DFT results

DFT-PBEsol predicts that ordered Sr0.5Ca0.5AuAl [P-3m1] has an electronic density of states near the Fermi level (within about 0.2 eV) of 0.633 states/eV per atom, a Hill shear modulus of 26.13 GPa, a polycrystalline Young's modulus (Hill) of 68.33 GPa, an elastic stiffness constant C11 of 118.4 GPa, an elastic stiffness constant C12 of 49.96 GPa and an elastic stiffness constant C13 of 44.55 GPa.
DFT-HSE06 predicts that MoRu2Ni [P-6m2] has an electronic density of states near the Fermi level (within about 0.2 eV) of 0.948 states/eV per atom, a ⟨vF⟩ of 3.712 10⁵ m/s, a Hill shear modulus of 114.0 GPa, a polycrystalline Young's modulus (Hill) of 301.3 GPa, an elastic stiffness constant C11 of 436.0 GPa and an elastic stiffness constant C12 of 205.0 GPa.
SG4 predicts that Mg2Sc2Ag3Zn [P-4m2] has an electronic density of states near the Fermi level (within about 0.2 eV) of 0.621 states/eV per atom.
DFT-r2SCAN predicts that Zr2AlN [R3m] (using the Zr2GaN cell parameters) has an electronic density of states near the Fermi level (within about 0.2 eV) of 0.383 states/eV per atom, a ⟨vF⟩ of 4.841 10⁵ m/s, an unscreened plasma energy averaged over polarisation directions of 4.072 eV, a basal-plane Drude plasma energy ħω_p of 4.491 eV, a free-carrier plasma energy in the c direction of 3.067 eV and a ⟨ρλ⟩ (orientational average) of 15.98 10⁻¹⁶ Ω m².
r2SCAN+D3(BJ)+SOC predicts that LaAg2Al2 [I4/mmm] (uniaxially strained by +3% along [110], zero transverse strain) has an electronic density of states near the Fermi level (within about 0.2 eV) of 0.543 states/eV per atom, an E_strain of 6.499 meV per atom and a uniaxial stress σ (positive in tension) of 3.179 GPa.
DFT-HSE06 predicts that Rh2In3 [P-3m1] has an electronic density of states near the Fermi level (within about 0.2 eV) of 0.533 states/eV per atom.
HSEsol gives HfW2Si6 [C222] (remark: doubtful: the average over energy may be far from the value at the Fermi level itself, and can even change the other way) an electronic density of states near the Fermi level (within about 0.2 eV) of 0.148 states/eV per atom.
DFT-PBEsol gives W3Cr5 [P4/mmm] an electronic density of states near the Fermi level (within about 0.2 eV) of 0.616 states/eV per atom, a Hill shear modulus of 124.7 GPa, a polycrystalline Young's modulus (Hill) of 327.9 GPa, an elastic stiffness constant C11 of 510.3 GPa, an elastic stiffness constant C12 of 184.3 GPa and an elastic stiffness constant C13 of 187.0 GPa.
WC gives IrPt2Al2 [P-3m1] (under 20 GPa) an electronic density of states near the Fermi level (within about 0.2 eV) of 0.215 states/eV per atom.
PBEsol+D3(BJ) gives InGa2PSb2 [P3m1] (using the InGa2PAs2 cell parameters) an electronic density of states near the Fermi level (within about 0.2 eV) of 0.114 states/eV per atom.
HISS predicts that LiZn2GaPb [I-4m2] (using the LiZn2GaAl cell parameters) has an electronic density of states near the Fermi level (within about 0.2 eV) of 0.149 states/eV per atom.
DFT (LDA) gives CoSi [Pnma] (+1% uniaxial strain parallel to [010]) an electronic density of states near the Fermi level (within about 0.2 eV) of 0.572 states/eV per atom, an E_strain of 0.418 meV per atom and a uniaxial stress σ (positive in tension) of 1.233 GPa.
DFT-PBEsol gives MgHfAg4 [Cmmm] (at 6 GPa) an electronic density of states near the Fermi level (within about 0.2 eV) of 0.385 states/eV per atom.
PBEsol+D3(BJ) predicts that KInSi [P-6m2] (using the KGaSi cell parameters) has an electronic density of states near the Fermi level (within about 0.2 eV) of 0.193 states/eV per atom and a ⟨vF⟩ of 3.656 10⁵ m/s.
Experiment gives Ir (Fm-3m) a product of resistivity and mean free path of 3.8 10⁻¹⁶ Ω m² (film, 295 K, by Fuchs' model, Fuchs-Sondheimer fit of resistivity against thickness). DFT-r2SCAN gives fcc Ir an electronic density of states near the Fermi level (within about 0.2 eV) of 0.890 states/eV per atom, a ⟨vF⟩ of 8.088 10⁵ m/s, an unscreened plasma energy averaged over polarisation directions of 10.78 eV and a ⟨ρλ⟩ (orientational average) of 3.732 10⁻¹⁶ Ω m².
r2SCAN+D4 gives Li3Te2 [P-3m1] an electronic density of states near the Fermi level (within about 0.2 eV) of 0.590 states/eV per atom.
DFT-PBEsol predicts that Ti2MoPd3Ge3 [Amm2] has an electronic density of states near the Fermi level (within about 0.2 eV) of 0.757 states/eV per atom, a Hill shear modulus of 77.38 GPa, a polycrystalline Young's modulus (Hill) of 203.4 GPa, a ν (Hill average) of 0.314, an aggregate compressional wave velocity VP of 5.669 km/s and a speed of sound (shear waves, polycrystal) of 2.949 km/s.
MS-PBEl gives MoAlB4 [P6/mmm] an electronic density of states near the Fermi level (within about 0.2 eV) of 0.382 states/eV per atom.
DFT-PBEsol gives LaYRhPd [Amm2] an electronic density of states near the Fermi level (within about 0.2 eV) of 0.608 states/eV per atom, a ⟨vF⟩ of 4.356 10⁵ m/s, a Hill shear modulus of 26.15 GPa, a polycrystalline Young's modulus (Hill) of 71.47 GPa, an unscreened plasma energy averaged over polarisation directions of 4.031 eV and a ⟨ρλ⟩ (orientational average) of 14.83 10⁻¹⁶ Ω m².
OFR2 predicts that PdTeSe [P3m1] has an electronic density of states near the Fermi level (within about 0.2 eV) of 0.440 states/eV per atom and a ⟨vF⟩ of 5.697 10⁵ m/s.
DFT-HSE06 gives Ba2Ga [I4/mmm] an electronic density of states near the Fermi level (within about 0.2 eV) of 0.627 states/eV per atom, a ⟨vF⟩ of 5.173 10⁵ m/s, a Hill shear modulus of 10.46 GPa, a polycrystalline Young's modulus (Hill) of 25.39 GPa, an elastic stiffness constant C11 of 36.59 GPa and an elastic stiffness constant C12 of 10.54 GPa.
DFT-HSE06 gives Ba2YPdO6 [Fm-3m] an electronic density of states near the Fermi level (within about 0.2 eV) of 0.805 states/eV per atom.
WC predicts that C15 NbCr2 has an electronic density of states near the Fermi level (within about 0.2 eV) of 1.175 states/eV per atom.
MS1 gives SrCa2LaNi [P4/mmm] (biaxially strained by -0.75% in the (100) plane) an electronic density of states near the Fermi level (within about 0.2 eV) of 0.712 states/eV per atom, an E_strain of 1.096 meV per atom and a half-trace of the in-plane stress tensor (compression negative) of -0.535 GPa.